Compound	Symmetry	Case	Theory	Remark	Volume [Å^3/atom]	measured
IrTi2HfSi4	Pm, No. 6	biaxially strained by -1.2% in the (001) plane	PBE	-	15.1	-
Zn3SeTe2	C2221, No. 20	-	Stillinger-Weber (force field)	-	26.4	-
TcReB4	C2/m, No. 12	biaxially strained by -0.75% in the (001) plane	PBEsol	-	8.8	-
Ti2ZrBa3O9	Cmmm, No. 65	-	PBE	-	13.8	-
Na6ZnS4	P63mc	-	PBEsol	-	21.2	-
zinc-blende gallium(III) phosphide	F-43m, No. 216	uniaxial strain ε = +1% along [110]	PBEsol	-	20.3	unstrained GaP (F-43m): volume = 20.24 Å³/atom (diffraction)
ZrSe2 (zirconium diselenide)	Fm-3m, No. 225	-	PBE	-	24.0	-
TiHf3N2	Amm2, No. 38	-	PBE	-	14.7	-
MoHfLiNaO6	R3, No. 146	-	PBEsol	-	11.4	-
BAs	P63/mmc	-	GFN1-xTB (tight binding)	doubtful: it relaxed to a cell whose proportions differ from the given one's by over 8%	11.5	BAs (F-43m): volume = 13.63 Å³/atom (diffraction)
AlIn7N8	Pm, No. 6	-	GFN1-xTB (tight binding)	-	16.7	-
Cu2PF	R-3m, No. 166	P = 4 GPa	PET-MAD-S 1.6 (machine-learned potential)	doubtful: it relaxed to a cell whose proportions differ from the given one's by over 8%	12.0	-
CuInTe2 (copper indium telluride)	I-42d, No. 122	biaxially strained by +1.5% in the (110) plane	PBE	-	31.9	unstrained CuInTe2 (I-42d): volume = 29.33 Å³/atom (diffraction)
WTi	R-3m, No. 166	-	r2SCAN	-	16.5	-
ilmenite-type magnesium metagermanate	-	P = 2.5 GPa	r2SCAN	-	9.6	MgGeO3 (R-3) at ambient pressure: volume = 9.67 Å³/atom (diffraction)
CoNi3Si8	Pm-3m	-	r2SCAN	-	12.8	-
Y2Rb3P3	R-3m, No. 166	-	PBEsol	-	41.6	-
Sr2FeNbO6 (strontium iron niobate)	P4/mmm, No. 123	biaxially strained by +1.5% in the (110) plane	PBEsol	-	12.5	-
Hf2ScLaO7	C2, No. 5	uniaxial strain ε = -0.8% along [010]	PBEsol	-	15.4	-
PdPtCoFe9	Pm, No. 6	uniaxial strain ε = +1.6% along [001]	PET-OMat-S (machine-learned potential)	-	12.6	-
sphalerite (zinc sulphide)	-	biaxially strained by -0.5% in the (111) plane	PET-OMat-S (machine-learned potential)	-	20.1	unstrained ZnS (F-43m): volume = 19.78 Å³/atom (diffraction)
Al4P3As	P-4m2, No. 115	-	GFN1-xTB (tight binding)	-	21.5	-
rock-salt magnesium selenide	Fm-3m, No. 225	biaxially strained by +1.2% in the (111) plane	MACE-MPA-0 (machine-learned potential)	-	21.2	-
ZrHfSi2O8	I-4m2, No. 119	biaxially strained by -0.5% in the (110) plane	PET-OMat-S (machine-learned potential)	-	11.0	-